First-principles data

At the PET-MAD-S 1.6 (machine-learned potential) level, orthorhombic CdMg2Sc6Zn3 (Cmmm, orthorhombic) shows a ΔEf of -0.29 eV atom⁻¹.

According to GGA-PBEsol, rhombohedral ordered In0.2Al0.8P0.8Sb0.2 (R3m, rhombohedral) (+3% strain along [11-20], no Poisson relaxation) has a minimum optical phonon frequency ω_min at the Γ point (imaginary modes negative) of 40.32 cm-1.

At the optB86b-vdW level, hexagonal MgRhSc (P-62m, hexagonal) shows a near-Fermi-level density of states (DOS, window half-width ≈ 0.2 eV) of 0.635 states/eV per atom.

At the GAM level, SrPtAs (P63/mmc) shows a near-Fermi-level density of states (DOS, window half-width ≈ 0.2 eV) of 0.709 states/eV per atom.

At the vdW-DF3-opt1 level, graphite (carbon) (P6_3/mmc, hexagonal) (uniaxial strain ∥ [1-100]: +1%) shows a volume per atom of 8.7 Å3/atom. Experiment gives unstrained C (P63/mmc) a volume of 8.82 Å³/atom (diffraction).

At the LDA level, monoclinic BrCl2Sc (C2/m, monoclinic) shows a volume per atom of 25.1 Å3/atom.

According to vdW-DF-cx, monoclinic Al2Te3 (aluminum telluride) (Cc, monoclinic) (remark: doubtful: it includes the strain energy of another functional's geometry) has a ΔEf of -0.39 eV atom⁻¹. Experiment gives Al2Te3 (phase not stated) a formation enthalpy of -78 kcal/mol (298 K, combustion microbomb calorimetry).

At the r²SCAN level, monoclinic Ag2Mo3O16Te3 (C2, monoclinic) shows a ΔEf of -1.47 eV atom⁻¹.

At the PET-OMat-S (machine-learned potential) level, orthorhombic CrNb5 (Cmmm, orthorhombic) (under 10 GPa pressure) (remark: without LO-TO splitting) shows a highest phonon wavenumber at q = 0 (without LO–TO splitting) of 266 cm-1.

According to MACE-MPA-0 (machine-learned potential), tetragonal ordered BaZr0.5Ti0.5N2 (P4mm, tetragonal) (remark: without LO-TO splitting) has a highest phonon wavenumber at q = 0 (without LO–TO splitting) of 722 cm-1.

At the MS1 level, trigonal ordered Mg0.5Zn0.5S (P3m1, trigonal) shows a volume per atom of 21.4 Å3/atom.

According to r²SCAN, cubic Ba2AlNbO6 (barium aluminum niobate) (Fm-3m, cubic) (uniaxial strain ∥ [111]: +1%) has a volume per atom of 12.8 Å3/atom.

According to GGA-PBEsol, tetragonal Ge2Si3Sn (I-4m2, tetragonal) has a bulk modulus B0 of 74 GPa.

At the r²SCAN level, monoclinic HgMgO3Zn (P2/m, monoclinic) (uniaxial strain ∥ [001]: -2%) shows a minimum optical phonon frequency ω_min at the Γ point (imaginary modes negative) of 66.79 cm-1, an ε∞ (isotropic average) of 5.433 and an orientationally averaged refractive index in the long-wavelength limit of 2.331.

At the TASK level, tetragonal NbRu2 (I4/mmm, tetragonal) shows a near-Fermi-level density of states (DOS, window half-width ≈ 0.2 eV) of 0.738 states/eV per atom and a Fermi-surface average of vF of 4.756 10⁵ m/s.

At the r²SCAN level, LaZrCu2Sb2 (P-3m1) shows a basal-plane resistivity due to electron-phonon scattering at 300 K of 60.30 μΩ·cm, a c-axis ρe-ph at 300 K of 53.85 μΩ·cm, an e-ph coupling constant of 0.431 and a mean free path of electrons at 300 K of 4.484 nm.